First-principles data

NbGd3O7 (Pnma); r2SCAN and HSE06; high-frequency dielectric constant ε∞ 4.29; ionic permittivity 22.0; refractive index (RI) 2.07; optical anisotropy Δn 0.039; optical reflectivity at photon energies below Eg 0.122; αel 18.8 Å³ per formula unit
NaAl(AsO4)F (C2/c); HSE06; high-frequency dielectric constant ε∞ 2.61; refractive index (RI) 1.62; optical anisotropy Δn 0.033; optical reflectivity at photon energies below Eg 0.056; αel 7.38 Å³ per formula unit; vs experiment: refractive index 1.673 (durangite, at 589 nm), size of the birefringence 0.05 (durangite, single crystal, at 589 nm)
C2H12N6O8S2Zn (I-42d); HSE06; high-frequency dielectric constant ε∞ 2.30; refractive index (RI) 1.52; optical anisotropy Δn 0.003; optical reflectivity at photon energies below Eg 0.042; αel 22.6 Å³ per formula unit
VMg2BiO6 (Pnma); r2SCAN; high-frequency dielectric constant ε∞ 3.77; ionic permittivity 8.31; refractive index (RI) 1.94; optical anisotropy Δn 0.147; optical reflectivity at photon energies below Eg 0.103; αel 15.1 Å³ per formula unit
BaB4O7 (Pmn21); r2SCAN; high-frequency dielectric constant ε∞ 3.16; ionic permittivity 5.84; refractive index (RI) 1.78; optical anisotropy Δn 0.003; optical reflectivity at photon energies below Eg 0.078; αel 10.6 Å³ per formula unit; vs experiment: BaB4O7 (P21/c): refractive index 1.666 (powder, at 589 nm, greatest principal value, grain immersion in white light)
tetragonal BiLaOS2; HSE06; high-frequency dielectric constant ε∞ 10.8; refractive index (RI) 3.28; optical anisotropy Δn 1.081; optical reflectivity at photon energies below Eg 0.284; αel 20.7 Å³ per formula unit
YNa3Br6 (P2_1/c); r2SCAN and r2SCAN+rVV10; high-frequency dielectric constant ε∞ 3.08; ionic permittivity 8.22; refractive index (RI) 1.76; optical anisotropy Δn 0.012; optical reflectivity at photon energies below Eg 0.075; αel 28.0 Å³ per formula unit
melilite-type ZnBa2Ge2O7; r2SCAN; high-frequency dielectric constant ε∞ 3.14; ionic permittivity 5.82; refractive index (RI) 1.77; optical anisotropy Δn 0.009; optical reflectivity at photon energies below Eg 0.077; αel 19.4 Å³ per formula unit; vs experiment: refractive index 1.752 (at 589 nm, middle principal value)
Mg2CaSb2 (P-3m1); r2SCAN and r2SCAN+rVV10; high-frequency dielectric constant ε∞ 8.90; ionic permittivity 5.72; refractive index (RI) 2.98; optical anisotropy Δn 0.063; optical reflectivity at photon energies below Eg 0.248; αel 24.4 Å³ per formula unit
Er2PbS4 (Pnma); HSE06; high-frequency dielectric constant ε∞ 6.76; refractive index (RI) 2.60; optical anisotropy Δn 0.030; optical reflectivity at photon energies below Eg 0.198; αel 26.5 Å³ per formula unit
RhFeCa3O6 (R-3c); HSE06; high-frequency dielectric constant ε∞ 4.58; refractive index (RI) 2.14; optical anisotropy Δn 0.376; optical reflectivity at photon energies below Eg 0.132; αel 16.9 Å³ per formula unit
GaAgSeS (I2_12_12_1); HSE06; high-frequency dielectric constant ε∞ 6.35; refractive index (RI) 2.52; optical anisotropy Δn 0.053; optical reflectivity at photon energies below Eg 0.187; αel 14.1 Å³ per formula unit